Formula & Space group & System & Theory & Remark & Result & experiment \\
\hline
Nb2WMoSe8 & P-6m2 & neutral W-on-Nb antisite, 36-atom cell & rev-vdW-DF2 & - & electronic DOS in a window of about ±0.4 eV centered on the Fermi energy 0.392 states/eV per atom & - \\
AlCuNiZr(110) surface & F4̄3m & 8.6 Å thin film & PBEsol & - & vacuum work function 3.99 eV & - \\
FrRbO4 & C2/m & - & r²SCAN+D3(BJ)-ATM & - & electronic DOS in a window of about ±0.2 eV centered on the Fermi energy 1.896 states/eV per atom & - \\
C₅Ta₂W₃ & P6̄m2 & - & HSE06 & - & heat of formation -0.22 eV atom⁻¹ & - \\
AlAs₃In₃P & Pm & Alᵢ×, pure-element reservoirs, 32-atom supercell & PET-OMAD-S (machine-learned potential) & - & E_f 1.70 eV & - \\
Al₂InN₄Y & P3m1 & biaxially strained by +3% in the ordered crystal's own (0001) plane & evGW@r²SCAN & - & calculated largest gap near EF 2.417 eV; calculated HOMO-LUMO energy gap ΔEHL 2.417 eV & - \\
AlAu₂(010) surface & Cmc2₁ & 8.8 Å thin film & r2SCAN & - & ⟨dNN⟩ 2.616 Å; slab thickness between the outermost nuclei 7.343 Å; smallest interatomic separation 2.532 Å & - \\
MoS₂Te₂W & Pm & - & rev-vdW-DF2 & - & median optical excitation energy 3.340 eV; hole eff. mass (directional harmonic avg.) 0.909 m_0; VRH shear modulus G 34.37 GPa; polycrystalline Young's modulus (Hill) 84.36 GPa; isotropic Poisson ratio (VRH) 0.227 & - \\
SnMoO4 & I41md & (110) surface, 4.7 Å film & N12 & not the ground state & CBM depth below vacuum 3.80 eV & - \\
AlIrTaTc(110) surface & F4̄3m & 6.5 Å thin film & rev-vdW-DF2 & doubtful: it includes the strain energy of another functional's geometry & E_surf 2.90 J/m2 & - \\
N₅TaTi₂W₂ & P3m1 & V_Ta×, pure-element reservoirs, 40-atom supercell & PBEsol & - & E_f 2.54 eV & - \\
Ag2GeS3 & Cmc21 & Se substituting for S (next to 1 Ge), 1 in 24 & HSE06 & - & calculated largest gap near EF 1.597 eV; calculated HOMO-LUMO energy gap ΔEHL 1.597 eV & Ag2GeS3 (Cmc21): optical gap = 2.04 eV (extrapolated as for an indirect gap, at an unstated temperature, by diffuse reflectance, on a polycrystalline sample) \\
AlGaZr₄ & P4/mcc & - & r2SCAN & - & a 6.756 Å; unit-cell edge length c 5.439 Å & - \\
magnesium zirconium trioxide (MgZrO₃) & R3̄ & (0001)-oriented surface, 9.4 Å thin film & LDA & - & IP 5.73 eV & - \\
SnTi₃ & Pm3̄m & Zr_Sn, 1/8 substitution & HSE06 & - & ΔE_sub 1.70 eV & - \\
HfNb₄Ta₄Zr₃ & Cm & - & PBEsol & - & heat of formation 0.07 eV atom⁻¹ & - \\